DFT results

PBEsol predicts that Fe6BSi2 in P-62m (-1.5% isotropic strain within the (0001) plane) has a near-Fermi-level density of states (DOS, window half-width ≈ 0.2 eV) of 0.603 states/eV per atom, an electron spin polarization in an energy window around EF of -32.16 %, a highest spin moment of any atom of 2.189 μ_B, an elastic strain energy of 5.041 meV atom⁻¹ and an avg. in-plane stress (+ = tension) of -4.961 GPa. PET-OMAD-S+D3(BJ) (machine-learned potential) predicts that C31H19N3 in Cc (remark: doubtful: the cell isn't fully relaxed) has a volume of 9.7 Å^3/atom. Experiment gives it a volume of 10.31 Å³/atom (102 K, diffraction). LDA gives MoHfN2 in P-6m2 (-1.5% isotropic strain within the (10-10) plane) a near-Fermi-level density of states (DOS, window half-width ≈ 0.2 eV) of 0.373 states/eV per atom. r2SCAN predicts that Ga2Sc in P6/mmm has a formation energy from the elements of -0.62 eV per atom.